Computed values

GFN1-xTB (tight binding) predicts that InAlP2 (P3m1) (+1% uniaxial strain along [1-100]) has a volume of 24.1 Å³ per atom. Experiment gives BeF2 (quartz type, P3121) a formation enthalpy of -1026.8 kJ/mol (298 K). PET-MAD-S 1.6 (machine-learned potential) gives β-quartz-type BeF<sub>2</sub> a formation energy of -3.52 eV per atom. r2SCAN predicts that Ga<sub>3</sub>As<sub>2</sub>Sb (P3m1, No. 156) (constrained to the In<sub>3</sub>As<sub>2</sub>Sb lattice) (remark: doubtful) has a density of states within about 0.2 eV of the Fermi level of 0.037 states/eV per atom. PBE gives ordered Mg<sub>0.5</sub>Cd<sub>0.5</sub>Se<sub>0.25</sub>Te<sub>0.75</sub> (Amm2, No. 38) (uniaxial [001] strain of +1%) a calculated band gap of 1.09 eV. LAK gives AuCoHfLa (Amm2, No. 38) a density of states within about 0.2 eV of the Fermi level of 0.735 states/eV per atom and a mean Fermi velocity of 3.633 10⁵ m/s. LDA gives RuAs (Pnma) (-1% uniaxial strain along [001]) a density of states within about 0.2 eV of the Fermi level of 0.794 states/eV per atom. PBE+D3 predicts that SnBaO<sub>2</sub>S (P4/mmm, No. 123) has a volume of 18.6 Å³ per atom. PBE+D3(BJ) gives Hf3Ta2Se8Te2 (P3m1) a formation energy of -0.98 eV per atom. PBEsol predicts that PdAu2In3 (P3m1) has a formation energy of -0.10 eV per atom. LDA predicts that PbSi<sub>7</sub>C<sub>8</sub> (P3m1, No. 156) has a volume of 11.0 Å³ per atom. PBE predicts that an ultrathin sheet of Bi<sub>2</sub>S<sub>3</sub> (uniaxial Δa/a<sub>0</sub> = +3%, with a the shortest lattice vector) (remark: doubtful) has a hole mass (harmonic mean over directions) of 0.862 m_e. PET-OMAD-S (machine-learned potential) gives ordered Al<sub>0.5</sub>Sc<sub>0.25</sub>In<sub>0.25</sub>N (R3m, No. 160) a lowest optical phonon at the zone centre (negative if imaginary) of 117.7 cm⁻¹. PBEsol predicts that ordered Hf<sub>0.75</sub>Ti<sub>0.25</sub>O<sub>2</sub> (Pm-3m, No. 221) has a volume of 10.3 Å³ per atom. r2SCAN+D3(BJ) predicts that B<sub>4</sub>N<sub>3</sub>P (R-3m, No. 166) ([1-100]–[11-20] shear strain: +3%) has an energy relative to the unstrained cell of 5.942 meV/atom and a shear stress of 5.741 GPa. PBE gives AgPd (P3m1) (-1.2% biaxial strain in the (11-20) plane) a calculated band gap of 0.00 eV. Experimentally, unstrained CrSi2 (P6222) has a smallest direct gap of 0.67 eV (optical absorption). PBE gives C40 CrSi<sub>2</sub> (+2.4% strain along [0001], no Poisson relaxation) a calculated smallest direct gap of 0.559 eV. Experimentally, Sb (Cmce) has a = 4.3, c = 4.7 Å (film, 2.1 nm, LEED, on the paper's own axes). Experimentally, Sb (metallic, hexagonal, R-3m) at ambient pressure has a density of 6.684 g/cm³. PBE+D3(BJ) gives Sb (Cmce, No. 64) (pressurized to 2 GPa) a lattice constant a of 4.303 Å, a lattice constant b of 11.75 Å, a lattice constant c of 4.436 Å, a density of 7.212 g/cm³, a mean distance to the nearest neighbour of 2.873 Å and a mean distance from the Sb site to its 3 nearest neighbours of 2.902 Å. PBE gives MnFe3Ni4 (I4/mmm) (+1% uniaxial strain along [001]) a magnetic moment of 1.65 μB per atom. SevenNet-l3i5+D3(BJ) (machine-learned potential) gives ordered PbHf<sub>0.5</sub>Zr<sub>0.5</sub>O<sub>3</sub> (R3m, No. 160) an elastic constant C44 of 47.06 GPa. PET-MAD-S 1.6 (machine-learned potential) predicts that MgSrI<sub>4</sub> (R-3m, No. 166) has a formation energy of -1.51 eV per atom. MACE-MPA-0 (machine-learned potential) predicts that ordered Ga<sub>1.5</sub>Al<sub>0.5</sub>O<sub>3</sub> (Cm, No. 8) (uniaxial [001] strain of +0.75%) has an energy relative to the unstrained cell of 0.417 meV/atom and a uniaxial stress, positive in tension of 1.668 GPa. PET-MAD-S 1.6 (machine-learned potential) gives PdPtSbPb (P3m1, No. 156) a volume of 21.5 Å³ per atom. r2SCAN+D3(BJ) gives Ga4Te3Se (P3m1) a lattice constant a of 3.998 Å, a lattice constant c of 16.74 Å, a density of 5.306 g/cm³ and a mean distance to the nearest neighbour of 2.521 Å. r2SCAN gives ordered CdS<sub>0.75</sub>Se<sub>0.25</sub> (C2/m, No. 12) ((001) plane strained biaxially by -0.5%) a longest distance from Se to its first shell of neighbours of 2.808 Å and a strain normal to the (001) plane of 0.419 %. r2SCAN predicts that Ba2SrIrO6 (Fm-3m) (-2% uniaxial strain along [001]) (remark: not the ground state) has a largest spin moment on one atom of 1.649 μB. PBE gives cubic perovskite AlYO<sub>3</sub> (Pm-3m, No. 221) (pressurized to 5 GPa) a calculated band gap of 2.88 eV. r2SCAN gives ordered In<sub>0.5</sub>Ga<sub>0.5</sub>N (P3m1, No. 156) ((0001) plane strained biaxially by +1.5%) a volume of 13.8 Å³ per atom. PBE gives Ti<sub>4</sub>CN<sub>3</sub> (Cmmm, No. 65) a volume of 9.8 Å³ per atom. r2SCAN gives cubic antiperovskite MgCNi<sub>3</sub> (pressurized to 12 GPa) a volume of 10.2 Å³ per atom. PET-MAD-S 1.6 (machine-learned potential) gives In4GaAlN6 (P3m1) a volume of 14.0 Å³ per atom. Measurements on TiSi2 (face-centred orthorhombic, Fddd) at ambient pressure find a band gap of 0 eV (a metal, no gap). PBEsol gives C54 TiSi<sub>2</sub> (pressurized to 4 GPa) a calculated band gap of 0.00 eV. In the lab, Si3N4 (amorphous) shows an electron mass of 0.5 m_e (film, approximate value). BLYP predicts that γ-Si<sub>3</sub>N<sub>4</sub> (Fd-3m, No. 227) ((110) plane strained biaxially by -1.6%) has an electron effective mass of 0.39 electron masses.